{"compound": "Sc₂SbSe(112̄0) slab", "space_group": "No. 187", "system": "thickness t = 3.9 Å", "method": "HSE06", "computed band gap [eV]": 0.00}
{"compound": "ordered Cd₀.₅Zn₀.₅S₀.₅Se₀.₅(110) slab", "space_group": "No. 31", "system": "thickness t = 14.0 Å", "method": "HISS", "computed band gap [eV]": 2.90, "observed": "Cd0.5Zn0.5S0.5Se0.5 (wurtzite, P63mc): band gap = 2.43 eV (film, 300 K, optical transmission)"}
{"compound": "ordered In₀.₅Ga₀.₅O(112̄0) slab", "space_group": "No. 166", "system": "thickness t = 7.5 Å", "method": "HSE06", "computed band gap [eV]": 0.00}
{"compound": "Li₂TeCl₆", "space_group": "No. 162", "method": "HSE06+D3", "computed band gap [eV]": 3.58}
{"compound": "BiSn₂Ga₂(100) slab", "space_group": "No. 127", "system": "thickness t = 4.3 Å", "method": "HSE06", "computed band gap [eV]": 0.00}
{"compound": "ordered In₀.₆Ga₀.₄As₀.₆P₀.₂Sb₀.₂", "space_group": "No. 8", "method": "MS0", "computed band gap [eV]": 0.00}
{"compound": "Zn₄Au₃InNi₈", "space_group": "No. 71", "method": "r2SCAN", "computed band gap [eV]": 0.00}
{"compound": "ordered SrMo₁.₅W₀.₅S₆", "space_group": "No. 5", "method": "HSE06", "computed band gap [eV]": 1.15}